crystal & symmetry & system & theory & ionization energy [eV] & measured \\
\hline
ordered In$_{0.8}$Ga$_{0.2}$P & I$\bar{4}$m2 & (100) face, 4.1 Å thick & HSE06 & 5.80 & - \\
matlockite-type BaFI & P4/nmm & (100) face, 11.5 Å thick & AM05 & 4.90 & - \\
CaPtP & Pmc21 & (110) surface, 11.5 Å film & HISS & 3.68 & - \\
O$_{2}$PdRb$_{2}$ & Immm & (010) face, 9.2 Å thick & LDA & 3.09 & - \\
H$_{2}$INa$_{3}$ & - & thin (100)-oriented layer, roughly 9 angstroms thick, using the ordered phase's crystallographic axes, outermost sodium atoms replaced by potassium & HISS & 4.91 & - \\
ZrGeO4 & P21/c & (010) surface, 7.0 Å film & WC & 7.39 & - \\
ordered In$_{0.2}$Ga$_{0.8}$P$_{0.8}$Sb$_{0.2}$ & Imm2 & (100) face, 7.9 Å thick & HSE06 & 5.54 & - \\
Hg$_{2}$I$_{4}$Rb$_{2}$Sn & I4/mmm & (101) face, 6.3 Å thick & HSE06 & 4.90 & - \\
ordered Rb$_{2}$Se$_{0.5}$Te$_{0.5}$ & R$\bar{3}$m & (11$\bar{2}$0) face, 8.7 Å thick & PBEsol & 3.55 & - \\
Cu2GeSe3 & Cmc21 & (100) surface, 11.7 Å film & HISS & 5.71 & - \\
K2Pd3Te4 & Fmmm & (110) surface, 11.4 Å film & PBEsol+SOC & 4.20 & - \\
wurtzite CdSe & P63mc & (10-10) surface, 11.2 Å film & r²SCAN+D4 & 5.96 & CdSe (P63mc): ionisation energy = 6.6 eV (photoemission threshold) \\